DFT results

When CuMnO3 in R3c is calculated with r²SCAN, the maximum local moment m_max is 2.75 Bohr magnetons, the net magnetization is 0.49 T, the magnitude of the spin polarisation P at the Fermi energy is 100 % and the E(lowest non-FM order) − E(FM) is 23 meV per magnetic atom.

We ran r2SCAN+U on F7 Ta1 V1 in Cmcm, orthorhombic and found that its maximum local moment m_max is 2.05 Bohr magnetons, its net magnetization is 0.00 T and its E(lowest non-FM order) − E(FM) is -7 meV per magnetic atom.

When Cr1 Li1 S1 in F-43m, cubic is calculated with r²SCAN, the maximum local moment m_max is 3.72 Bohr magnetons, the net magnetization is 0.00 T and the E(lowest non-FM order) − E(FM) is -271 meV per magnetic atom.

When F5 K2 Na1 O1 V1 in I4mm, tetragonal is calculated with r²SCAN, the maximum local moment m_max is 0.73 Bohr magnetons, the net magnetization is 0.08 T and the E(lowest non-FM order) − E(FM) is 0.0 meV per magnetic atom.

When K1 Mn2 Te4 Y1 in Cm, monoclinic is calculated with r²SCAN, the maximum local moment m_max is 4.42 Bohr magnetons, the net magnetization is 0.00 T and the E(lowest non-FM order) − E(FM) is -66 meV per magnetic atom.

When Fe1 K2 Se2 in Ibam, orthorhombic is calculated with r2SCAN+rVV10, the maximum local moment m_max is 3.35 Bohr magnetons, the net magnetization is 0.00 T and the E(lowest non-FM order) − E(FM) is -2 meV per magnetic atom.

When Mn2 P2 U1 in I4/mmm, tetragonal is calculated with r²SCAN, the maximum local moment m_max is 2.94 Bohr magnetons, the net magnetization is 0.00 T, the magnitude of the spin polarisation P at the Fermi energy is 0.0 % and the E(lowest non-FM order) − E(FM) is -20 meV per magnetic atom.

We ran r²SCAN on F12 Li2 Pd5 in Immm, orthorhombic and found that its maximum local moment m_max is 1.32 Bohr magnetons, its net magnetization is 0.00 T and its E(lowest non-FM order) − E(FM) is -123 meV per magnetic atom.

When NiZr2NbTe6 in P-1 is calculated with r²SCAN, the maximum local moment m_max is 0.37 Bohr magnetons, the net magnetization is 0.00 T, the magnitude of the spin polarisation P at the Fermi energy is 0.0 % and the E(lowest non-FM order) − E(FM) is -3 meV per magnetic atom.

We ran r2SCAN+U on Na1 O6 W2 in Cmcm, orthorhombic and found that its maximum local moment m_max is 0.08 Bohr magnetons, its net magnetization is 0.01 T, its magnitude of the spin polarisation P at the Fermi energy is 5 % and its E(lowest non-FM order) − E(FM) is 5 meV per magnetic atom.

When Eu1 O3 Rb3 in C2/m, monoclinic is calculated with r²SCAN (remark: the magnetic order is undecided), the maximum local moment m_max is 5.86 Bohr magnetons, the net magnetization is 0.41 T and the E(lowest non-FM order) − E(FM) is -0.2 meV per magnetic atom.

When Cd1 F6 Fe1 Rb2 in Immm, orthorhombic is calculated with r2SCAN+U, the maximum local moment m_max is 3.48 Bohr magnetons, the net magnetization is 0.00 T and the E(lowest non-FM order) − E(FM) is -3 meV per magnetic atom.

When Cs2 Eu1 I4 in I4/mmm, tetragonal is calculated with r²SCAN, the maximum local moment m_max is 6.93 Bohr magnetons, the net magnetization is 0.00 T and the E(lowest non-FM order) − E(FM) is -1 meV per magnetic atom.

When Fe3 Ga1 Te2 in P6_3/mmc, hexagonal is calculated with PBE, the maximum local moment m_max is 2.33 Bohr magnetons, the net magnetization is 0.56 T, the magnitude of the spin polarisation P at the Fermi energy is 46 % and the E(lowest non-FM order) − E(FM) is 1 meV per magnetic atom. As measured, it has an ordered moment of 1.68 μB (hexagonal layered van der Waals, for Fe, 3 K, vibrating sample magnetometry) and a saturation moment per atom of 0.8403 μB (single crystal, 3 K, vibrating sample magnetometry).

We ran PBE on Ir1 Mn2 Pd1 in P4/mmm, tetragonal and found that its maximum local moment m_max is 3.60 Bohr magnetons, its net magnetization is 0.00 T, its magnitude of the spin polarisation P at the Fermi energy is 0.0 % and its E(lowest non-FM order) − E(FM) is -129 meV per magnetic atom.

We ran r²SCAN on Ni4 Pd1 Pt1 in P4/mmm, tetragonal and found that its maximum local moment m_max is 0.90 Bohr magnetons, its net magnetization is 0.59 T, its magnitude of the spin polarisation P at the Fermi energy is 70 % and its E(lowest non-FM order) − E(FM) is 12 meV per magnetic atom.

When Mg1 Mn2 Na1 Te4 in I-4, tetragonal is calculated with PBE, the maximum local moment m_max is 4.09 Bohr magnetons, the net magnetization is 0.38 T, the magnitude of the spin polarisation P at the Fermi energy is 100 % and the E(lowest non-FM order) − E(FM) is 0.0 meV per magnetic atom.

We ran r²SCAN on La2CoSn4 in P-1 and found that its maximum local moment m_max is 1.46 Bohr magnetons, its net magnetization is 0.00 T, its magnitude of the spin polarisation P at the Fermi energy is 0.0 % and its E(lowest non-FM order) − E(FM) is -49 meV per magnetic atom.

When Ge1 La1 Ti1 in P4/nmm, tetragonal is calculated with r2SCAN+rVV10, the maximum local moment m_max is 0.77 Bohr magnetons, the net magnetization is 0.07 T, the magnitude of the spin polarisation P at the Fermi energy is 16 % and the E(lowest non-FM order) − E(FM) is 39 meV per magnetic atom.

We ran r2SCAN+U on monoclinic BiMnO3 in C2/c, monoclinic and found that its maximum local moment m_max is 3.42 Bohr magnetons. In experiments on BiMnO3 (monoclinic perovskite, C2), the ordered moment is 3.2 μB (for Mn, 20 K, neutron powder diffraction).

We ran r²SCAN on Os1 Si1 U1 in P6_3/mmc, hexagonal and found that its maximum local moment m_max is 1.72 Bohr magnetons, its net magnetization is 0.00 T, its magnitude of the spin polarisation P at the Fermi energy is 0.0 % and its E(lowest non-FM order) − E(FM) is -71 meV per magnetic atom.

When Ca1 Mg3 Mn2 N4 in P3m1, trigonal is calculated with r²SCAN, the maximum local moment m_max is 3.58 Bohr magnetons and the net magnetization is 0.00 T.

We ran r2SCAN+U on Fe1 K1 O2 in P2_12_12_1, orthorhombic and found that its maximum local moment m_max is 3.68 Bohr magnetons, its net magnetization is 0.00 T and its E(lowest non-FM order) − E(FM) is -306.6 meV per magnetic atom. In experiments on Fe1 K1 O2 (Pbca), the ordered moment is 3.91 μB (for Fe, neutron powder diffraction).

When Cl1 O1 Yb1 in P4/nmm, tetragonal is calculated with r²SCAN, the maximum local moment m_max is 0.90 Bohr magnetons, the net magnetization is 0.00 T and the E(lowest non-FM order) − E(FM) is -1 meV per magnetic atom. Measurements on Cl1 O1 Yb1 (layered trigonal R-3m) find a saturation moment per atom of 0.5333 μB (single crystal, in a saturating field, along c, 1.8 K, vibrating sample magnetometry).